crystal, symmetry, case, method, remark, result, observed
ordered ReS₁.₅Se₀.₅, P3m1, at 1.5 gigapascals, r2SCAN+D3(BJ), -, lattice constant a 3.200 Å; lattice constant c 12.02 Å; density 8.534 g/cm³; mean distance to the nearest neighbour 2.402 Å; mean distance from the Re site to its 6 nearest neighbours 2.420 Å, -
Fe3Al, Fm-3m, -, SCAN, -, density of states within about 0.2 eV of the Fermi level 0.994 states/eV per atom; mean Fermi velocity 2.869 10⁵ m/s; spin polarisation near the Fermi level -64.39 %; largest spin moment on one atom 2.537 μB, "ordered moment = 2.2 μB (for Fe, Fe site with eight Fe neighbours)"
GeSi₅C₆, P3m1, -, PBE+rVV10L, -, theoretical band gap 1.69 eV, -
germanium monosulfide (GeS), Fm3̄m, -, rVV10, -, shear modulus (Hill average) 45.75 GPa; Young's modulus (Hill average) 110.1 GPa; energy relative to the Pnma structure 45.65 meV/atom; Poisson's ratio (Hill average) 0.203; longitudinal speed of sound in a polycrystal 5.434 km/s; transverse speed of sound in a polycrystal 3.315 km/s, -
orthorhombic perovskite yttrium cobaltite, -, -, GGA-PBE, -, lattice constant a 5.495 Å; lattice constant b 7.399 Å; lattice constant c 5.152 Å; density 6.209 g/cm³; mean distance to the nearest neighbour 2.004 Å, "a = 5.419, b = 7.366, c = 5.139 Å (300 K, neutron powder diffraction, on the paper's own axes)"
PbI2, -, sheet, GGA-PBEsol, -, ionization potential 6.31 eV, -
silver(II) fluoride (AgF₂), Fm3̄m, -, DFT-LDA, doubtful: it includes the strain energy of another functional's geometry, formation energy -1.08 eV per atom, AgF2 (Pbca): formation enthalpy = -354 kJ/mol (298.15 K)
Ti2Cr2AlN3, P63mc, -4.5% biaxial strain in the (0001) plane, optB88-vdW, -, density of states within about 0.4 eV of the Fermi level 0.609 states/eV per atom, -